{"compound": "Na₃YLu₂S₆", "space_group": "C2/m, #12", "method": "DFT (LDA)", "volume per atom [Å³ per atom]": 20.6}
{"compound": "rock salt hafnium carbide", "space_group": "Fm3̄m, #225", "method": "PET-MAD-S 1.6 (machine-learned potential)", "polycrystalline shear modulus in the Voigt-Reuss-Hill approximation [GPa]": 176.5, "Young's modulus (Voigt–Reuss–Hill average) [GPa]": 417.7, "c11 [GPa]": 494.1, "c12 [GPa]": 82.85, "c44 [GPa]": 159.3, "polycrystalline Poisson's ratio ν (Hill average)": 0.183, "expt.": "shear modulus = 193 GPa (polycrystal, 298 K, C/Hf 0.967, adjusted to zero porosity), Young's modulus = 480 GPa (ceramic), C11 = 500 GPa, C12 = 114 GPa (B1 NaCl, 298 K), C44 = 180 GPa, Poisson's ratio = 0.166 (ceramic)"}
{"compound": "NaCl-type magnesium selenide", "system": "sheared by +3.6% between the [110] and [001] axes", "method": "DFT-PBEsol", "polycrystalline shear modulus in the Voigt-Reuss-Hill approximation [GPa]": 44.30, "Young's modulus (Voigt–Reuss–Hill average) [GPa]": 108.3, "strain energy per atom [meV/atom]": 3.518, "shear stress σs [GPa]": 1.546, "polycrystalline Poisson's ratio ν (Hill average)": 0.223}
{"compound": "hexagonal zinc sulphide", "system": "-2% equibiaxial strain in (0001)", "method": "HSE06@PBE", "computed Eg (direct) [eV]": 3.478, "expt.": "unstrained ZnS (2H, P63mc): band gap = 3.91 eV (2 K, gap at Gamma)"}
{"compound": "MgHg₂S₃", "space_group": "I4̄m2, #119", "method": "PET-OMAD-S (machine-learned potential)", "volume per atom [Å³ per atom]": 24.3}
{"compound": "HfSiC₂", "space_group": "P3m1, #156", "method": "DFT (LDA)", "electron effective mass m* [m₀]": 0.32}
{"compound": "ZrSiC₂", "space_group": "P3m1, #156", "method": "LDA (VWN)", "hole effective mass mh* harmonically averaged over directions [m₀]": 0.357}
{"compound": "tetragonal yttrium dicarbide", "method": "PET-OMat-S (machine-learned potential)", "lowest optical phonon frequency at Γ (imaginary shown as negative) [cm^-1]": 316.9}
{"compound": "TiSiC2", "space_group": "P-4m2", "method": "DFT-PBE", "computed Eg (direct) [eV]": 0.402}
{"compound": "BaPd", "space_group": "Cmcm, #63", "method": "DFT (LDA)", "formation energy per atom [eV atom⁻¹]": -0.50}
{"compound": "ordered Mg₀.₅Zn₀.₅O", "space_group": "P4̄m2, #115", "system": "+1.6% equibiaxial strain in (100), other strain components zero", "method": "DFT-PBEsol", "electron effective mass m* [m₀]": 0.25}
{"compound": "SnWO4", "space_group": "I41md", "method": "LAK", "remark": "doubtful: it includes the strain energy of another functional's geometry", "enthalpy of mixing ΔH_mix from the P42/mnm end members SnO₂ and WO₂ [meV/atom]": 155.6}